{"compound": "Pd2AsSe", "space_group": "No. 14", "method": "r2SCAN+rVV10", "incompressibility [GPa]": 107}
{"compound": "Ag2HgSiS4", "space_group": "No. 121", "system": "(001) surface", "method": "r²SCAN", "ionization energy [eV]": 5.20}
{"compound": "CuIn3P2S2", "space_group": "No. 115", "method": "HSE06", "computed min. direct gap [eV]": 1.08, "ρ [g/cm^3]": 4.70, "E_hull (compound itself excluded from the hull) [meV/atom]": 13}
{"compound": "Ge2As2Te5", "space_group": "No. 164", "method": "r2SCAN+D4", "E_form [eV/atom]": 0.00}
{"compound": "Ag5Sn3", "space_group": "No. 63", "method": "r²SCAN", "ρ [g/cm^3]": 8.94, "E_hull (compound itself excluded from the hull) [meV/atom]": 115, "E_coh per atom [eV/atom]": 2.90, "DOS(E_F) [per eV per atom]": 0.37}
{"compound": "YZr2Sn", "space_group": "No. 139", "method": "r²SCAN", "computed electronic band gap [eV]": 0.00}
{"compound": "B20 MnSi", "space_group": "P213", "method": "r2SCAN+DMFT at 600 K with a fixed double counting, paramagnetic, from the conductivity under 0.5 eV", "DMFT plasma frequency from the optical conductivity below 0.5 eV [eV]": 3.14}
{"compound": "Y3AlO", "space_group": "No. 221", "method": "r²SCAN", "root mean square Fermi velocity [10⁵ m/s]": 4.68, "a-axis plasma frequency [eV]": 3.97, "ω_p (E ∥ b) [eV]": 3.97, "c-axis plasma frequency [eV]": 3.97}
{"compound": "ordered MgSn0.5Ge0.5N2", "space_group": "No. 7", "system": "temperature: 300", "method": "Boltzmann equation in r2SCAN", "Tr(κ_L)/3 at 300 K from DFT (r2SCAN) and the Boltzmann transport equation [W/mK]": 44.55, "κ_lat along the lowest-conductivity axis (T = 300 K, r²SCAN) [W/mK]": 42.55, "lattice thermal conductivity anisotropy κ_max/κ_min at 300 K (r2SCAN)": 1.1, "average frequency-normalised phonon broadening at 300 K at the r2SCAN level [%]": 0.4, "Wigner coherence term as a fraction of the total lattice thermal conductivity at 300 K (r2SCAN, Boltzmann transport) [%]": 0.00}
{"compound": "orthorhombic lutetium molybdate", "method": "r2SCAN with independent particles and HSE06's gap", "V-number": 28.9, "difference in optical absorption threshold between polarizations [eV]": 0.06, "electronic contribution to the relative permittivity at the independent-particle level": 3.22, "photovoltaic efficiency limit for an absorber thickness of 500 nm [%]": 0.0, "abs. coeff. (589 nm) [per μm]": 0.00}
{"compound": "GaAlTe2", "space_group": "P-6m2", "method": "HSE06", "computed min. direct gap [eV]": 2.11, "ρ [g/cm^3]": 4.34, "E_hull (compound itself excluded from the hull) [meV/atom]": 15}
{"compound": "calcium zinc oxysulfide", "space_group": "No. 186", "method": "r²SCAN", "E_form [eV/atom]": -2.10}
{"compound": "Ga4As3P", "space_group": "P-43m", "method": "HSE06", "computed min. direct gap [eV]": 1.76, "computed fundamental gap including spin–orbit effects [eV]": 1.66, "experimental value": "Ga4As3P (alloy, F-43m): band gap = 1.72 eV (film, photoluminescence)"}
{"compound": "Ra4MnTiO8", "space_group": "No. 65", "method": "r2SCAN+U", "magnetization M [μ_B/atom]": 0.00}
{"compound": "GaAs3O6", "space_group": "Cmc21", "method": "r2SCANh", "computed min. direct gap [eV]": 4.58, "computed fundamental gap including spin–orbit effects [eV]": 4.33, "ρ [g/cm^3]": 4.18, "E_hull (compound itself excluded from the hull) [meV/atom]": 206}
{"compound": "Ba2GeTe2Se2", "space_group": "No. 11", "method": "r2SCAN+rVV10", "ρ [g/cm^3]": 5.34, "E_hull (compound itself excluded from the hull) [meV/atom]": -10, "E_coh per atom [eV/atom]": 4.16}